Simulation summary

[G0W0@r2SCAN] Be₂VBO₆ in C2: calculated G0W0+SOC direct band gap = 4.79 eV, calculated G₀W₀+SOC gap difference Eg(direct) − Eg(fundamental) = 0.08 eV
[r2SCAN meta-GGA] zinc metasilicate in Pnma: average volume per atom = 8.2 Å³/atom [experiment: ZnSiO3 (C2/c): volume 11.05 Å³/atom (diffraction)]
[r2SCAN+rVV10] FeO(OH) in R3m: crystal density = 3.99 g/cm³, energy relative to competing phases = 67 meV/atom, atomization energy per atom = 4.66 eV atom⁻¹ [experiment: FeO(OH) (goethite, Pnma): density 4.37 g/cm³ (from specific gravity)]
[r2SCAN meta-GGA] ScGaTi₂Sn₂Nb₂O₁₆ in P2: shear elastic modulus = 78 GPa, Young's modulus = 206 GPa
[r2SCAN+rVV10] CoNiGa₂ in Fm3̄m: average volume per atom = 11.8 Å³/atom
[HSE06 hybrid DFT] TlNdTe₂ in R3̄m (remark: 4f levels left out): calculated bandgap = 0.93 eV
[AMSET without the carriers' screening of phonons (r2SCAN's bands fitted to HSE06's, with spin-orbit coupling)] ZnInSbTe in Pca21, temperature: 600, bands: hse06, carriers: holes, doping: 19: AMSET thermopower at 600 K for 10¹⁹ cm⁻³ hole doping = 322 μV/K, peak thermoelectric power factor (PF) for holes calculated with AMSET at 600 K = 14.8 μW/(cm K²), p-type PF_max (AMSET, best axis, 600 K) = 17.8 μW/(cm K²), AMSET p-type PF_best/PF_worst at 600 K and the optimal doping for the best axis = 1.5, dimensionless figure of merit at 600 K, optimized over hole concentration, for an assumed phonon thermal conductivity = 0.54
[r2SCAN+rVV10] LaTe₂S in Cmcm: average volume per atom = 31.8 Å³/atom